Calculated properties

Compound; Symmetry; Case; Method; Remark; Result; measured
rhombohedral Ga₂Al₅P₄As₃; #160; -; HSE06 hybrid DFT; -; "theoretical widest gap near the Fermi level 1.820 eV; theoretical gap between filled and empty levels 1.820 eV"; -
2H-MoTe₂; -; -; MS1; -; "theoretical widest gap near the Fermi level 0.802 eV; theoretical gap between filled and empty levels 0.802 eV"; band gap = 1.0 eV (single crystal, resistivity versus temperature)
monoclinic Li₃SbO₄; #13; sulfur-for-oxygen substitution (6-fold site), 6.25% S doping; DD-r2SCANH; -; "theoretical widest gap near the Fermi level 4.853 eV; theoretical gap between filled and empty levels 4.853 eV"; -
rhombohedral Al₆As₅Sb; #146; neutral vacancy on the aluminum sublattice (site 4 of 4), 48 atoms/cell; HSE06 hybrid DFT; -; "theoretical widest gap near the Fermi level 1.870 eV; theoretical gap between filled and empty levels 0.000 eV"; -
baddeleyite-type TiO₂; #14; magnesium-for-titanium substitution, on 1 of 8 sublattice sites; HSE06 hybrid DFT; -; "theoretical widest gap near the Fermi level 1.977 eV; theoretical gap between filled and empty levels 0.000 eV; net spin moment of the cell 2 μB; largest spin moment on one atom 0.784 μB"; undoped TiO2 (anatase, I41/amd): band gap = 3.23 eV
hexagonal BaNiO₃; #186; titanium-for-barium substitution, on 1 of 6 sublattice sites; TASK; -; "theoretical widest gap near the Fermi level 0.842 eV; theoretical gap between filled and empty levels 0.000 eV"; -
rhombohedral Sr₃InCrO₆; #167; thallium-for-indium substitution, on 1 of 4 sublattice sites; GW (G0W0@HSE06); not the ground state; "theoretical widest gap near the Fermi level 3.260 eV; theoretical gap between filled and empty levels 3.260 eV"; -
tetragonal Li₂CrF₆; #136; neutral vacancy on the fluorine sublattice (site 1 of 2), 36 atoms/cell; HSE06 hybrid DFT; doubtful; theoretical widest gap near the Fermi level 2.064 eV; -
LiF2H; R-3m; -; PBEsol0; -; "theoretical widest gap near the Fermi level 11.36 eV; theoretical gap between filled and empty levels 11.36 eV"; -
orthorhombic ZrSnS₄; #31; -; r2SCAN0; -; "theoretical widest gap near the Fermi level 1.799 eV; theoretical gap between filled and empty levels 1.799 eV"; -
monoclinic Li₂PbSnS₂Se₂; #5; -; PBE0; -; "theoretical widest gap near the Fermi level 3.237 eV; theoretical gap between filled and empty levels 3.237 eV"; -
NaSr2RuO6; P21/c; neutral O vacancy (site 2 of 3), 40-atom cell; HSE06 hybrid DFT; doubtful; theoretical widest gap near the Fermi level 0.677 eV; -
triclinic CuInBrI₃; #1; -; r2SCAN meta-GGA; -; "theoretical widest gap near the Fermi level 1.651 eV; theoretical gap between filled and empty levels 1.651 eV"; -
trigonal ZnS; #156; tin-for-sulfur substitution (site 8 of 8), on 1 of 24 sublattice sites; r2SCAN meta-GGA; -; "theoretical widest gap near the Fermi level 0.574 eV; theoretical gap between filled and empty levels 0.177 eV"; undoped ZnS (β (cubic)): band gap = 3.6 eV (direct)
corundum-type In₂O₃; -; selenium-for-indium substitution, on 1 of 16 sublattice sites; DFT (PBEsol); -; "theoretical widest gap near the Fermi level 1.118 eV; theoretical gap between filled and empty levels 0.000 eV"; undoped In2O3 (corundum (α), R-3c): optical gap = 3.7 eV
triclinic Pb₄Hf₂Ti₂SeO₁₁; #1; distant dopant pair; SCAN+rVV10; -; "theoretical widest gap near the Fermi level 2.907 eV; theoretical gap between filled and empty levels 2.907 eV"; -
In2Ga5As2Sb5; Imm2; -; HSE06 hybrid DFT; -; "theoretical widest gap near the Fermi level 0.297 eV; theoretical gap between filled and empty levels 0.297 eV"; -
SiC2N4; Pn-3m; -; DD-RSH-CAM; -; "theoretical widest gap near the Fermi level 7.590 eV; theoretical gap between filled and empty levels 7.590 eV"; -
CaPS₃; -; selenium-for-phosphorus substitution in a sheet, on 1 of 6 sublattice sites; HSE06 hybrid DFT; doubtful: the cell's symmetry or starting geometry may have kept it from a lower structure; "theoretical widest gap near the Fermi level 1.115 eV; theoretical gap between filled and empty levels 1.115 eV; largest spin moment on one atom 0.160 μB"; -
Ge3N4; P31c; Li substituting for Ge (site 1 of 2), 1 in 12; HISS; doubtful; theoretical widest gap near the Fermi level 2.149 eV; -
CdSnO3; Pnma; Bi substituting for Sn, 12.5% Bi; optB88-vdW; -; "theoretical widest gap near the Fermi level 0.989 eV; theoretical gap between filled and empty levels 0.000 eV"; undoped CdSnO3 (Pnma): optical gap = 3.0 eV (at an unstated temperature)
rock-salt BaO; -; -; r2SCAN+SOC; -; "theoretical widest gap near the Fermi level 2.228 eV; theoretical gap between filled and empty levels 2.228 eV"; band gap = 4.0 eV (rocksalt)
tetragonal Rb₂MnCl₅Br; #107; -; SCAN+rVV10; -; "theoretical widest gap near the Fermi level 1.092 eV; theoretical gap between filled and empty levels 1.092 eV"; -
cubic LiTiIrSi; #216; -; r2SCAN+rVV10; -; "theoretical widest gap near the Fermi level 1.217 eV; theoretical gap between filled and empty levels 1.217 eV"; -